First-principles data

[DFT (r2SCAN)] AlVO4 (P2/c, #13), neutral interstitial lithium, 24-atom simulation cell: net spin magnetic moment per cell = 1 μ_B, max. atomic spin moment m_s = 0.518 μ_B
[mBEEF] ordered WTe1.5Se1.5 (P-1, #2) (remark: doubtful: it includes the strain energy of another functional's geometry): formation energy = 0.00 eV/atom
[rVV10] Mo3ReS6Te2 (Pmm2): density of states within about 0.4 eV of the Fermi energy = 0.291 states/eV per atom
[PET-OMat-S (machine-learned potential)] ordered Zr0.8Ti0.2C (I4/mmm, #139) (remark: without LO-TO splitting): highest optical phonon frequency at Γ = 689 cm-1
[hybrid DFT (HSE06)] PdCuZnAl (P4mm, #99), indium-for-zinc substitution, 1 of 8 replaced: density of states within about 0.4 eV of the Fermi energy = 0.233 states/eV per atom
[optB88-vdW] Ba2LaNbO6 (C2/m), Ir substituting for Nb, 1 in 4 (remark: doubtful: it includes the strain energy of another functional's geometry): substitution energy E_sub = 7.48 eV
[DFT (r2SCAN)] SeO3 (R-3c, #167): length of lattice vector a = 4.650 Å, c-axis lattice parameter = 12.23 Å, theoretical density = 5.521 g/cm^3, mean nearest-neighbour distance = 1.813 Å, average distance d_avg from Se to the 6 nearest atoms = 1.813 Å [experiment: SeO3 (P-421c): density 3.44 g/cm³]
[r2SCAN+SOC] HfZrTaS6 (P312, #149): density of states within about 0.2 eV of the Fermi energy = 0.394 states/eV per atom
[DFT-PBEsol] BeAg2SnTe4 (I-42m, #121), (100) surface plane, film 9.1 angstroms in thickness: E_vac − E_VBM = 4.81 eV
[DFT-PBEsol] Mg5Rh6Sn (Cmmm, #65): lowest Γ-point phonon frequency excluding acoustic modes (imaginary reported as negative) = 83.38 cm-1
[r2SCAN+rVV10] K2SrSnBr6 (R3, #146), antimony-for-tin substitution, 1 of 4 replaced: net spin magnetic moment per cell = 1 μ_B, max. atomic spin moment m_s = 0.458 μ_B
[PET-OMat-S (machine-learned potential)] Ta5Ni (Cmmm, #65): Debye temperature from elastic constants = 227.8 K
[TASK] BaHfN2 (P4/nmm, #129), indium-for-hafnium substitution, 1 of 8 replaced (remark: doubtful: the moment doesn't fit the electron count, so bands are partly filled on this k-mesh): net spin magnetic moment per cell = 0.704 μ_B, max. atomic spin moment m_s = 0.202 μ_B
[DFT-PBEsol] monoclinic Cu2SiS3 (Cc, #9), indium-for-silicon substitution, 1 of 6 replaced: computed max. energy gap near E_F = 1.047 eV, computed gap between the highest occupied and lowest unoccupied levels = 0.000 eV [experiment: undoped Cu2SiS3 (Cc): band gap 2.56 eV (powder)]
[DFT-PBEsol] LiAg4Zn4 (I4/mmm, #139): density of states within about 0.4 eV of the Fermi energy = 0.263 states/eV per atom
[hybrid DFT (HSE06)] In4AlN3P2 (R3m), (11-20) surface, 3.7 Å film: E_vac − E_VBM = 5.79 eV
[r2SCANh] cubic K3Bi: computed max. energy gap near E_F = 1.054 eV, computed gap between the highest occupied and lowest unoccupied levels = 1.054 eV
[SOGGA] FrTl2Cl3 (I4/mmm, #139), neutral thallium-on-francium antisite defect, 30-atom simulation cell: computed max. energy gap near E_F = 2.905 eV, computed gap between the highest occupied and lowest unoccupied levels = 2.905 eV
[DFT-PBEsol] ordered GaP0.5As0.5, (0001)-oriented slab, ≈13 Å thick, Ga → In substitution at the outermost Ga sites: WF = 4.65 eV
[hybrid DFT (HSE06)] SrPtZn (P4/nmm, #129): computed VBM–CBM gap = 0.00 eV
[DFT-PBEsol] Mg2PtAl (P63/mmc, #194), (0001) surface plane, film 12.9 angstroms in thickness: surface formation energy = 0.94 J m-2
[hybrid DFT (HSE06)] ScNbO4 (C2/c): length of lattice vector a = 6.796 Å, length of lattice vector b = 10.57 Å, c-axis lattice parameter = 4.931 Å, theoretical density = 5.114 g/cm^3, mean nearest-neighbour distance = 1.919 Å, conventional-cell β = 132.3 deg
[MACE-MPA-0 (machine-learned potential)] Hf5CN4 (C2/m, #12), (100) surface plane, film 13.9 angstroms in thickness: surface formation energy = 2.49 J m-2
[GFN1-xTB (tight binding)] ordered Ga0.6Al0.4As0.6P0.2Sb0.2 (C2, #5): average volume per atom = 23.6 Å3/atom
[LAK] ZnGaNO (Pmc21, #26), (010) surface plane, film 16.7 angstroms in thickness (remark: doubtful: it includes the strain energy of another functional's geometry): surface formation energy = 1.53 J m-2
[r2SCAN+D3(BJ)-ATM] ordered Cd0.6Hg0.4Se0.2Te0.8 (R3m, #160), (11-20) surface plane, film 6.8 angstroms in thickness: CBM depth below vacuum = 3.87 eV
[hybrid DFT (HSE06)] TiAuIn2 (P4/mmm), neutral Au vacancy, 32-atom cell: density of states within about 0.4 eV of the Fermi energy = 0.481 states/eV per atom
[DFT-PBEsol] CdO (I4/mcm, #140), (101) surface plane, film 8.0 angstroms in thickness: surface formation energy = 0.69 J m-2 [experiment: CdO (Fm-3m): mean surface energy 0.5 J/m² (rough surface enthalpy from heat of dissolution of powder, heat of solution calorimetry)]
[DFT (r2SCAN)] TiNb2Mn3 (P4/mmm, #123): total magnetic moment per atom = 0.07 μB/atom
[MGGAC] BaSrPbF6 (Imm2, #44): electron effective mass m* = 0.89 m_0
[SevenNet-0 (machine-learned potential)] CoCuIn3 (P3m1, #156): average volume per atom = 18.6 Å3/atom
[PET-MAD-S 1.6 (machine-learned potential)] SrMg2Zn2 (I4/mmm, #139), (100) surface plane, film 11.0 angstroms in thickness: surface formation energy = 0.79 J m-2